Computed values

Crystal & Symmetry & Theory & Result & experiment \\
\hline
pyrite FeS2 & Pa-3 & GGA-PBE & spin moment of iron 0.00 μ_B & - \\
FeAl & Pm$\bar{3}$m, cubic & MS2 & spin moment of iron 1.28 μ_B & ordered moment = 0 μB (for Fe) \\
La$_4$FeSb$_2$Se$_{10}$ & Pbcm, orthorhombic & DFT-LDA & spin moment of iron 2.81 μ_B & - \\
PbFe12O19 & P63/mmc & HSE & spin moment of iron 4.00 μ_B; spin moment of oxygen 0.39 μ_B & - \\